DFT results

[r2SCAN+D3(BJ)] ordered YSn0.5Ge0.5 (Pm): density of states within about 0.4 eV of the Fermi energy = 0.479 states/eV per atom, E_mix (ref. YSn and YGe, both Cmcm) = 29.04 meV atom⁻¹
[HSE] PtNiSi4 (R-3m): density of states within about 0.2 eV of the Fermi energy = 0.223 states/eV per atom
[rVV10] MgSn (Pm-3m) (remark: doubtful): average Fermi velocity = 12.88 10⁵ m/s
[r2SCAN0] Ga3NAs2 (I-4m2), biaxial ε_∥ = +0.5%, (001) plane: calculated direct band gap = 1.127 eV
[OFR2] Mo3Rh (Pm-3n), using the Nb3Rh cell parameters: density of states within about 0.2 eV of the Fermi energy = 1.477 states/eV per atom
[HSE] Na5HBr3F (Cm): calculated direct band gap = 5.443 eV
[vdW-DF-cx] KNaCdSnS4 (I-4) (remark: doubtful: it relaxed to a cell whose proportions differ from the given one's by over 8%): calculated band-gap energy = 1.9 eV
[AM05] SrNiGaGe2 (I4mm), on the lattice of SrNiSnGe2: density of states within about 0.2 eV of the Fermi energy = 0.352 states/eV per atom
[r2SCAN+rVV10] Ba2MnZn2As2O2 (I4/mmm), -1% biaxial strain in the (001) plane: density of states within about 0.2 eV of the Fermi energy = 0.058 states/eV per atom, spin polarization near the Fermi level = 33.94 %, largest local spin magnetic moment μ_spin = 4.134 μ_B, elastic strain energy = 2.084 meV atom⁻¹, average in-plane stress (tensile positive) = -1.780 GPa
[mBEEF] sphalerite ZnSe, uniaxial strain ε = +0.75% along [110]: elastic strain energy = -1.299 meV atom⁻¹, uniaxial normal stress (compression negative) = 0.050 GPa
[MGGAC] NiWF6 (R-3) (remark: doubtful): harmonic mean of the directional hole effective masses = 5.221 mₑ
[GGA-PBEsol] ordered InTa0.5Nb0.5O4 (P2), biaxial ε_∥ = -0.75%, (010) plane: calculated band-gap energy = 3.4 eV
[WC] YMoN3 (Ama2): calculated direct band gap = 1.254 eV
[GGA-PBEsol] Na2HgO2 (I4/mmm), uniaxial strain ε = -1% along [100]: average volume per atom = 15 Å³/atom [expt.: unstrained Na2HgO2 (I4/mmm): volume 15.49 Å³/atom (diffraction)]
[r²SCAN] Ca4AsS2Cl (I4/mmm): lattice constant a = 5.772 angstrom, unit-cell parameter c = 11.70 angstrom, ρ_calc = 2.853 g/cm³, mean NN distance = 2.859 angstrom, average distance d_avg from S to the 6 nearest atoms = 2.900 angstrom
[GGA-PBEsol] ZrGeO4 (I4_1/a): formation energy per atom = -2.7 eV per atom